First-principles data

Within DFT (r2SCAN), Rh2Bi2O7 (Fd-3m) is found to have a volume of 12 Å³ per atom.
Sc2Y2Te2Se3S2 (P-1) was studied in r2SCANh, where its volume equals 26 Å³ per atom.
Al2CaBa2O6 (R-3m) was studied in DFT (r2SCAN), where its volume equals 16 Å³ per atom.
YIrSe3 (Pnma) was studied in HSE06+D3, where its volume equals 20 Å³ per atom.
Within r2SCAN+rVV10, Nb3Hg2Sr2O10 (I4/mmm) is found to have a volume of 15 Å³ per atom.
Al6TeO12 (P-1) was studied in hybrid DFT (HSE06), where its volume equals 9 Å³ per atom.
Within DFT (r2SCAN), Al2BeSi3O10 (P-1) is found to have a volume of 9 Å³ per atom.
HgMg2 (P6222) was studied in DFT (r2SCAN), where its volume equals 21 Å³ per atom. As measured, HgMg2 (Pnma) has a volume of 21.05 Å³/atom (diffraction).
Sn3Rh4LaSb9 (R3) was studied in r2SCAN+rVV10, where its volume equals 24 Å³ per atom.
Within DFT (r2SCAN), TiBeBO4 (Pnma) is found to have a volume of 8 Å³ per atom.
FeSbAs (Pmn21) was studied in DFT (r2SCAN), where its volume equals 18 Å³ per atom.
InKSe (Pmn21) was studied in r2SCAN+rVV10, where its volume equals 34 Å³ per atom.
Within DFT (r2SCAN), WRb2O2F4 (P-1) is found to have a volume of 17 Å³ per atom.
CoMgB4 (Cmmm) was studied in DFT (r2SCAN), where its volume equals 8 Å³ per atom.
Ce2O2Te (I4/mmm) was studied in DFT (r2SCAN), where its volume equals 22 Å³ per atom. Experiment gives Ce2O2Te (I4/mmm) a volume of 21.57 Å³/atom (diffraction).
Within DFT (r2SCAN), W2TaC2N (Amm2) is found to have a volume of 11 Å³ per atom.